First-principles data

Task: estimate the rev-vdW-DF2 result for tin tetrahydride (SnH$_{4}$) [No. 15].
Answer: volume 15.9 Å³ per atom

Task: estimate the r2SCAN+rVV10 result for NaAlSi [No. 129].
Answer: density 2.12 g/cm³, energy above competing phases -100 meV/atom, cohesive energy 3.37 eV/atom and states at Fermi level 0.12 per eV per atom

Task: estimate the PBEsol, quasi-harmonic to first order result for SrHf(BO$_{3}$)$_{2}$ [No. 148].
Answer: mean linear thermal expansion at 300 K by PBEsol 5.1 10⁻⁶/K, mean linear thermal expansion from 300 to 1000 K by PBEsol 6.2 10⁻⁶/K and mean Grüneisen parameter at 300 K by PBEsol 0.66

Task: estimate the PBE result for Ta$_{2}$CoB$_{2}$ [No. 127].
Answer: shear modulus 161.9 GPa and Young's modulus 405 GPa

Q: What does r²SCAN give for LuRh$_{4}$Al$_{3}$ [No. 65]?
A: The volume is 14.5 Å³ per atom.

Task: estimate the r2SCAN+rVV10 result for Ta$_{2}$VS$_{6}$ [No. 8].
Answer: splitting of the conduction edge between the spins 0.00 eV

Q: What does r²SCAN give for Fe$_{2}$SbO$_{6}$ [No. 12]?
A: The calculated band gap is 0.00 eV.

Q: What does r2SCAN+U give for lithium cobalt phosphate (LiCoPO$_{4}$) [No. 7]?
A: The net magnetic moment is 0.00 μB per atom.
Experimentally, LiCoPO4 (olivine, orthorhombic, Pnma) has a saturation moment per atom of 0.5143 μB (along b, pulsed-field magnetization).

Task: estimate the r2SCAN+U result for manganese(III) oxyhydroxide (MnO(OH)) [No. 8].
Answer: volume 9.3 Å³ per atom
In the lab, MnO(OH) (Pnma) shows a volume of 8.72 Å³/atom (diffraction).

Task: estimate the r²SCAN result for Ba2CaTeO6 [Fm-3m].
Answer: volume 14.9 Å³ per atom

Task: estimate the r2SCAN+rVV10 result for BaTc$_{2}$Sb$_{2}$ [No. 139] (remark: the magnetic order is undecided).
Answer: net magnetic moment 0.00 μB per atom

Q: What does r2SCAN+rVV10 give for NaSrAs [No. 189]?
A: The density is 3.85 g/cm³, the energy above competing phases is -78 meV/atom and the cohesive energy is 3.12 eV/atom.

Q: What does HSE06 give for lanthanum tantalate (LaTaO$_{4}$) [No. 51]?
A: The calculated least direct gap is 4.34 eV and the density is 7.94 g/cm³.

Q: What does r2SCAN+U give for Li$_{3}$FeO$_{4}$ [No. 13]?
A: The calculated band gap is 1.58 eV.

Q: What does HSE06 give for monoclinic gallium sesquisulfide?
A: The calculated band gap is 2.98 eV.
In the lab, it shows a band gap of 3.2 eV.

Task: estimate the PBEsol+DMFT at 600 K with a fixed double counting, paramagnetic result for Fe$_{2}$ZrAl [No. 225] (double counting: fixed, kelvin: 600).
Answer: paramagnet's gap by DMFT 0.0 eV, mass enhancement by DMFT 1.6, electronic heat capacity coefficient γ by DMFT, per formula unit 27.9 mJ/(mol K²), paramagnet's largest lasting local moment along one axis by DMFT 0.5 μB and largest instantaneous local moment along one axis by DMFT 1.77 μB

Q: What does r2SCANh give for LaBN$_{2}$ [No. 167]?
A: The net magnetic moment is 0.00 μB per atom.

Q: What does HSE06 give for As4S [Cmcm]?
A: The calculated band gap is 1.03 eV.

Task: estimate the r2SCAN+rVV10 result for NaCu$_{4}$Sb$_{2}$ [No. 166].
Answer: net magnetic moment 0.00 μB per atom

Q: What does r²SCAN give for Gd$_{4}$IrAu$_{3}$ [No. 229]?
A: The volume is 22.8 Å³ per atom.

Task: estimate the PET-OMat, harmonic, on a structure that the potential relaxed and DFT didn't result for BaFeSi$_{2}$O$_{6}$ [No. 15] (element: Fe).
Answer: lowest optical phonon at Γ (negative if imaginary) by a learned potential 29 cm⁻¹, highest phonon at Γ without the LO shift by a learned potential 987 cm⁻¹, lowest phonon among the waves that double the cell (negative if imaginary) by a learned potential 21 cm⁻¹, most imaginary phonon (negative, or 0 if there is none) by a learned potential 0 cm⁻¹, top of the phonon spectrum by a learned potential 1085 cm⁻¹ and mean phonon frequency by a learned potential 416 cm⁻¹

Q: What does r2SCAN+rVV10 give for Tl$_{2}$Ti(BO$_{3}$)$_{2}$ [No. 166]?
A: The bulk modulus is 69 GPa.

Task: estimate the r²SCAN result for VIr$_{2}$Be [No. 225].
Answer: volume 12.5 Å³ per atom

Task: estimate the PET-MAD corrected by r2SCAN, by classical dynamics result for YCuW2O8 [P-1] (temperature: 1200).
Answer: mean linear thermal expansion from 300 K to 1200 K in dynamics under a potential corrected by DFT 8.0 10⁻⁶/K

Q: What does r²SCAN give for SrSnF$_{6}$ [No. 148]?
A: The formation energy is -3.32 eV per atom.

Task: estimate the PBE result for Be$_{4}$Si$_{2}$O$_{7}$F$_{2}$ [No. 44].
Answer: density 2.37 g/cm³, energy above competing phases 21 meV/atom and cohesive energy 6.06 eV/atom

Q: What does PBE0 give for Cs$_{2}$PbZnF$_{6}$ [No. 164]?
A: The formation energy is -2.57 eV per atom.

Q: What does r2SCAN+rVV10 give for IrSbTe [No. 29]?
A: The net magnetic moment is 0.00 μB per atom.

Q: What does r2SCAN+rVV10 give for sodium orthostannate (Na$_{4}$SnO$_{4}$) [No. 82]?
A: The volume is 18.7 Å³ per atom.
Experiment gives Na4SnO4 (P-1) a volume of 15.05 Å³/atom (293 K, diffraction).

Task: estimate the r2SCAN+U result for Mn$_{3}$CrO$_{8}$ [No. 1] (element: Li).
Answer: mean voltage of filling it with Li 3.69 V and capacity on filling it with Li 76 mAh/g

Task: estimate the r2SCAN with spin-orbit coupling in second variation result for Rb$_{2}$KFeF$_{6}$ [No. 225].
Answer: orbital moment of the most magnetic atom in r2SCAN 0.008 μB

Task: estimate the r²SCAN result for C2AS (Ca$_{2}$Al$_{2}$SiO$_{7}$) [No. 4].
Answer: formation energy -3.32 eV per atom
When Ca2Al2SiO7 (gehlenite, P-421m) is measured, the formation enthalpy is -953.4 kcal/mol.